[r2SCAN+rVV10] NaTaSi2P4 in R3m: volumetric mass density = 4.29 g/cm3, atomisation energy per atom = 4.60 eV per atom, D(E_F) = 0.194 per eV per atom
[Boltzmann equation in r2SCAN] CuAu-ordered CuGaS2 in P-4m2, temperature: 300: mean phonon thermal conductivity at 300 K calculated with the r2SCAN functional = 12.5 W m-1 K-1, lattice contribution to the thermal conductivity along the least conducting axis at 300 K, calculated by solving the BTE with the r²SCAN functional = 10.80 W m-1 K-1, κ_L,max/κ_L,min at 300 K (r2SCAN, BTE) = 1.24, r2SCAN BTE mode-averaged phonon linewidth normalized by frequency at 300 K = 2.1 %, off-diagonal fraction κ_OD/κ_L at 300 K (BTE, r2SCAN) = 1 %; vs experimental value: CuGaS2 (I-42d): thermal conductivity 9.3 W/(m K) (295 K)
[r2SCAN+D4] SiBrCl in P21/m: volumetric mass density = 2.61 g/cm3, energy above the convex hull of competing phases = 60 meV/atom
[r2SCAN] CuAlTe2 in I-42d: high-frequency relative permittivity = 8.59, min ω_opt(Γ) = 61 cm^-1, highest Γ-point phonon frequency including LO–TO splitting = 330 cm^-1